Compound & Symmetry & System & Functional & Remark & Theoretical band gap [eV] & measured \\
\hline
MgGePBi & R3m & at 4 GPa & revPBE & - & 0.00 & - \\
cubic CsPbF$_3$ & #221 & uniaxial strain ε = +1% along [111] & HSE06@PBE & - & 3.30 & - \\
ordered Sn$_{0.2}$Si$_{0.8}$C & #119 & +0.75% (001) biaxial strain & PBE0 & - & 2.72 & - \\
Ba$_2$OsInO$_6$ & #225 & - & HSE06 & not the ground state & 2.23 & - \\
ordered InAl$_{0.5}$Ga$_{0.5}$O$_3$ & #8 & - & r²SCAN & - & 2.80 & - \\
Al$_2$B$_2$N$_3$As & #25 & - & HSE06@PBE & - & 1.61 & - \\
ordered CdS$_{0.25}$Se$_{0.25}$Te$_{0.5}$ & #156 & +0.75% (0001) biaxial strain & HSE06@PBE & - & 0.85 & - \\
Ge8SSe3Te4 & Pm & +2.4% uniaxial strain along [010] & rev-vdW-DF2 & - & 0.44 & - \\
SnSi2O6 & C222 & at 4 GPa & HSE06@PBE & - & 5.13 & - \\
In2Al2GaN5 & C2 & - & PBEsol & - & 1.42 & - \\
ordered W$_{0.5}$Mo$_{0.5}$Se$_2$ & #187 & +1.2% (0001) biaxial strain & GFN1-xTB (tight binding) & - & 0.90 & W0.5Mo0.5Se2 (monolayer, P63/mmc): optical gap = 1.57 eV (monolayer, 300 K, photoluminescence) \\
zincblende GaAs & #216 & +1% (110) biaxial strain & TASK & - & 1.41 & unstrained GaAs (F-43m): band gap = 1.43 eV (bulk) \\
LiAg$_2$Sn & #221 & - & r²SCAN & - & 0.00 & - \\
AgAlSeS & #24 & (001)-plane biaxial strain: -3%, cell clamped out of plane & PBEsol & - & 1.68 & - \\
Sr$_2$ZrPbO$_6$ & #123 & - & HSE06@PBE & - & 3.23 & - \\
ordered Ge$_{0.2}$Si$_{0.8}$ & #160 & (10$\bar{1}$0)-plane biaxial strain: +2%, cell clamped out of plane & GFN1-xTB (tight binding) & - & 0.39 & Ge0.2Si0.8 (alloy, amorphous): optical gap = 1.62 eV (film, hydrogenated (a-Si1-xGex:H), glow discharge) \\
Cd$_3$F$_2$Br$_2$Cl$_2$ & #69 & uniaxial strain ε = -0.5% along [001] & LDA & - & 2.14 & - \\
ordered Hf$_{0.375}$Ti$_{0.625}$N & #47 & uniaxial strain ε = +0.8% along [100] & PBE & - & 0.00 & - \\
zincblende ZnS & - & uniaxial strain ε = +0.5% along [110] & HSE06@PBE & - & 3.13 & unstrained ZnS (zincblende, F-43m): band gap = 3.7 eV (300 K) \\
ordered Mg$_{0.5}$Zn$_{0.5}$O & #115 & +2% (001) biaxial strain & PBE+D4 & - & 1.78 & Mg0.5Zn0.5O (alloy, P63mc): band gap = 4.5 eV (film) \\
Hf4SnO10 & C2/m & - & LDA & - & 2.56 & - \\
Ca$_2$NF & #164 & - & PBE & - & 1.77 & - \\
Rb$_2$SrSnIBr$_5$ & #47 & under an applied pressure of 2 GPa & PBEsol & - & 0.76 & - \\
B-Ta$_2$O$_5$ & - & - & HSE06@PBE & - & 4.88 & Ta2O5 (phase not stated): band gap = 4.2 eV (300 K) \\